First-principles data

When Li3FeN2 (space group Ibam) (-1% uniaxial strain along [010]) is calculated with PBEsol, the unit-cell parameter a is 4.756 angstrom, the length of lattice vector b is 9.305 angstrom, the lattice parameter c is 4.616 angstrom, the volumetric mass density is 3.404 g/cm3, the average nearest-neighbor distance ⟨dNN⟩ is 1.970 angstrom and the distance from nitrogen to the closest atom in its first coordination shell is 1.885 angstrom. Measurements on Li3FeN2 (Ibam) find a = 4.872, b = 9.677, c = 4.792 Å (powder, X-ray diffraction, on the paper's own axes).
When a two-dimensional (2D) nanosheet of SnS₂ (+1.5% in-plane biaxial strain) is calculated with LDA, the VBM depth below vacuum is 7.00 eV.
We ran PET-MAD-S 1.6 (machine-learned potential) on D022 Al₃Ti and found that its bulk modulus B0 is 98 GPa. Experimentally, Al3Ti (I4/mmm) has a bulk modulus of 97 GPa (ultrasonic pulse echo).
When BiAg₂ (space group R3̄m) (at the lattice parameters of Ag₂In) is calculated with r2SCAN, the density of states N(E) averaged over approximately EF ± 0.2 eV is 0.278 states/eV per atom and the mean carrier speed at the Fermi energy is 12.52 10⁵ m/s.
We ran r2SCAN on Na₂Se (space group P6₃/mmc) (at the lattice parameters of Na₂S) and found that its bulk modulus B0 is 45 GPa.
We ran PBE+D3(BJ) on ScAsSe₂Te (space group R3m) (at the lattice parameters of ScSbSe₂Te) and found that its minimum optical phonon frequency ω_min at the Γ point (imaginary modes negative) is 49.06 1/cm.
We ran PBEsol on GaB2N3 (space group Imm2) (-0.8% biaxial strain in the (001) plane) and found that its unit-cell parameter a is 2.702 angstrom, its length of lattice vector b is 8.166 angstrom, its lattice parameter c is 3.984 angstrom, its volumetric mass density is 5.038 g/cm3, its average nearest-neighbor distance ⟨dNN⟩ is 1.615 angstrom and its distance from nitrogen to the closest atom in its first coordination shell is 1.553 angstrom.
When BiPt₄Li₂AsO₈ (space group P4mm) is calculated with SevenNet-0 (machine-learned potential), the elastic tensor component C44 is 30.88 GPa, the polycrystalline Poisson's ratio ν (Hill average) is 0.357, the longitudinal sound speed in the polycrystalline material is 3.335 km s⁻¹, the aggregate shear-wave velocity VS is 1.572 km s⁻¹ and the Debye temperature from elastic wave velocities is 222.7 K.
When W₃TaS₂Se₆ (space group Pm) (uniaxial strain ε = -0.75% along [001]) is calculated with PBE+D3(BJ), the density of states N(E) averaged over approximately EF ± 0.4 eV is 0.252 states/eV per atom, the strain energy is 0.349 meV atom⁻¹ and the axial stress under uniaxial loading (tensile positive) is -0.593 GPa.
When Fe₂Y (space group P6₃/mmc) ((0001)-plane biaxial strain: +0.75%) is calculated with PBEsol, the unit-cell parameter a is 5.098 angstrom, the lattice parameter c is 8.166 angstrom, the volumetric mass density is 7.249 g/cm3, the average nearest-neighbor distance ⟨dNN⟩ is 2.652 angstrom, the distance from yttrium to the closest atom in its first coordination shell is 2.947 angstrom and the maximum first-shell Y–neighbour separation r_max is 3.109 angstrom.
We ran PW91 on MnMo (space group Cmmm) and found that its computed Eg is 0.00 eV.
When NbYPb₂O₆ (space group Fm3̄m) is calculated with PBEsol (remark: without LO-TO splitting), the highest phonon wavenumber at q = 0 (without LO–TO splitting) is 838 1/cm.